With r2SCAN+rVV10 with independent particles and HSE06's gap, at long wavelengths, we obtain for Tl₃RbBr₂Cl₂ (R-3m, no. 166) (gap: HSE06, wavelength: 589, thickness: 500) an index of refraction n(λ → ∞) at the independent-particle level of 2.15 and an IPA birefringence Δn(0) in the static limit of 0.043.
Calculations on rock-salt LiCl (Fm-3m, no. 225) with HSE06 yield a theoretical energy band gap of 7.78 eV. As measured, it has a band gap of 9.4 eV.
Calculations on the barium manganese indium oxide BaMnIn₂O₅ (I4/mcm, no. 140) with r2SCAN yield a magnetization M of 0.00 μ_B/atom.
Calculations on alpha-PbO2 (Pbcn) with r2SCAN+rVV10 yield a mean atomic volume of 13.5 Å3/atom. Measurements on PbO2 (Pbcn) find a volume of 13.49 Å³/atom (diffraction).
Calculations on intermetallic Nb₇Co₆ (R-3m, no. 166) with PBE yield a heat of formation of -0.20 eV atom⁻¹.
With r2SCAN, we obtain for the niobium beryllium carbide NbBe₂C₂ (P-3m1, no. 164) a shear modulus G of 231 GPa and a Young's modulus of 531 GPa.
Calculations on the vanadium iron boride VFeB₃ (Cmcm, no. 63) with r2SCAN yield a crystal density of 5.90 g/cc, a decomposition energy ΔE_d (compound minus competing phases) of -4 meV atom⁻¹, a crystal binding energy relative to isolated atoms of 6.16 eV atom⁻¹ and a total density of states (TDOS) at E_F of 0.36 per eV per atom.
With r2SCANh, we obtain for the potassium lanthanum fluoride KLaF₄ (P4/mmm, no. 123) a heat of formation of -4.05 eV atom⁻¹.
Calculations on the barium lead bromide BaPbBr₄ (Pmn2₁, no. 31) with r2SCAN+rVV10 yield a heat of formation of -1.80 eV atom⁻¹.
With r2SCAN, we obtain for intermetallic LuRhIn (Pnma, no. 62) a bulk modulus B of 113 GPa.
With HSE06, we obtain for the sodium gold selenide NaAu₃Se₂ (C2/m, no. 12) a theoretical minimum direct energy gap of 2.70 eV.
Calculations on SrRhCuP2 (P4/nmm) with r2SCAN yield a mean atomic volume of 18.1 Å3/atom.
Calculations on Pb₂Ca₅S₂I₁₀ (P3m1, no. 156) with r2SCAN+rVV10 yield a magnetization M of 0.00 μ_B/atom.
Calculations on the silver chloride Ag₃Cl₂ (F-43m, no. 216) with HSE06 yield a theoretical minimum direct energy gap of 2.81 eV, a crystal density of 4.91 g/cc and a decomposition energy ΔE_d (compound minus competing phases) of 153 meV atom⁻¹.
With r2SCAN+rVV10, we obtain for the sodium manganese tin telluride Na₂MnSnTe₄ (C2, no. 5) a theoretical minimum direct energy gap of 0.90 eV.
Calculations on AgIrP₂O₈ (P-1, no. 2) with HSE06 yield a maximum atomic magnetic moment μ_max of 0.53 μB, a volume magnetization μ_0M of 0.00 T and an energy of the lowest non-ferromagnetic order relative to the ferromagnetic state of -16 meV per magnetic atom.
Calculations on TcCrSbO₆ (P-42₁m, no. 113) with r2SCAN+U yield a maximum altermagnetic splitting ΔE_max of 0.14 eV, an average altermagnetic (AM) splitting of opposite-spin bands of 0.025 eV and an E(lowest non-altermagnetic order) − E(lowest altermagnetic order) of 4.9 meV per magnetic atom.
With HSE06, we obtain for the lanthanum tin iodide La₂SnI₂ (R-3m, no. 166) a theoretical energy band gap of 0.45 eV.
With r2SCAN, we obtain for Y3Au2HgIn3 (P-62m) a heat of formation of -0.75 eV atom⁻¹.
Calculations on CrSbO₄ (I4₁md, no. 109) with PBE+U yield a magnetization M of 0.00 μ_B/atom.
Calculations on MnTcF6 (P42nm) with r2SCAN yield a heat of formation of -2.62 eV atom⁻¹.
With r2SCAN, we obtain for Cs2HgInBr6 (Fm-3m) a mean atomic volume of 35.8 Å3/atom.
Calculations on LaIr3B2 (P6/mmm) (no spin) with r2SCAN yield a bulk modulus B of 247 GPa.
With r2SCAN, we obtain for a (101) slab of zirconium palladium phosphide ZrPdP (Pnma, no. 62) a surface energy σ of 1.65 J/m2.